We ran PBEsol on AgGa<sub>4</sub>AlSe<sub>8</sub> (P-42m, No. 111) and found that its atomic volume is 24 Å3/atom.
When SrGaAlS4 (P4/nbm) is calculated with mBEEF, the atomic volume is 24 Å3/atom.
When BaZrSe<sub>3</sub> (barium zirconium selenide) (Pm-3m, No. 221) is calculated with PET-MAD-S 1.6 (machine-learned potential), the atomic volume is 29 Å3/atom.
We ran r²SCAN on ordered In<sub>0.6</sub>Al<sub>0.4</sub>P<sub>0.4</sub>Sb<sub>0.6</sub> (R3m, No. 160) (+3% axial strain in the [1-100] direction) and found that its atomic volume is 29 Å3/atom.
When La<sub>2</sub>IrNi<sub>2</sub> (Immm, No. 71) is calculated with HSE06, the atomic volume is 20 Å3/atom.
Experiment gives unstrained TiAu (Pm-3m) a volume of 17.23 Å³/atom (diffraction). When alpha-TiAu (+1.6% axial strain in the [001] direction) is calculated with HISS, the atomic volume is 17 Å3/atom.
When Ag<sub>2</sub>InSn<sub>3</sub> (Fmm2, No. 42) is calculated with PET-OMat-S (machine-learned potential), the atomic volume is 24 Å3/atom.
When LaAuGa<sub>6</sub> (P4/mmm, No. 123) (P = 10 GPa) is calculated with r²SCAN+SOC, the atomic volume is 18 Å3/atom.
We ran PBEsol on B<sub>2</sub>NP (I-42d, No. 122) (-2.4% (001) biaxial strain) and found that its atomic volume is 8 Å3/atom.
When MnPtO<sub>3</sub> (R-3, No. 148) is calculated with B3PW91, the atomic volume is 12 Å3/atom.
We ran PET-OMat-S (machine-learned potential) on YSnN2 (R-3m) and found that its atomic volume is 15 Å3/atom.
When MnCaSe<sub>2</sub> (R-3m, No. 166) is calculated with HSE06 (remark: not the ground state), the atomic volume is 23 Å3/atom.
Experiment gives TaC (Fm-3m) a volume of 11.04 Å³/atom (diffraction). When B1 tantalum(IV) carbide is calculated with N12, the atomic volume is 11 Å3/atom.
When ordered Mg<sub>0.5</sub>Zn<sub>0.5</sub>Au (P4/mmm, No. 123) is calculated with r²SCAN, the atomic volume is 16 Å3/atom.
Experiment gives MoP (P-6m2) a volume of 14.35 Å³/atom (diffraction). When WC-type molybdenum monophosphide is calculated with PBEsol, the atomic volume is 14 Å3/atom.
We ran r²SCAN+rVV10+SOC on Pt<sub>4</sub>S<sub>2</sub>SeOTe<sub>4</sub> (Cm, No. 8) and found that its atomic volume is 21 Å3/atom.
We ran mBEEF on AgCu<sub>2</sub>Al<sub>2</sub> (Cm, No. 8) and found that its atomic volume is 14 Å3/atom.
We ran HSE06 on BaTiAs<sub>2</sub> (P6<sub>3</sub>/mmc, No. 194) (+2.4% (0001) biaxial strain) and found that its atomic volume is 25 Å3/atom.
When Al<sub>4</sub>NP<sub>2</sub>Sb (P-4m2, No. 115) is calculated with BEEF-vdW, the atomic volume is 20 Å3/atom.
When ordered Cd<sub>1.5</sub>Zn<sub>0.5</sub>CuO<sub>3</sub> (C2, No. 5) is calculated with HSE06, the atomic volume is 16 Å3/atom.
When CdGeBi<sub>2</sub> (I-42d, No. 122) is calculated with PBEsol, the atomic volume is 34 Å3/atom.
We ran PBEsol on ordered In<sub>0.75</sub>Al<sub>0.25</sub>N (P-43m, No. 215) and found that its atomic volume is 14 Å3/atom.
When Cu<sub>2</sub>In (Cmcm, No. 63) (P = 8 GPa) is calculated with r²SCAN, the atomic volume is 14 Å3/atom.
When Ga2S2Se (I41md) is calculated with PET-OMAD-S+D3(BJ) (machine-learned potential), the atomic volume is 23 Å3/atom.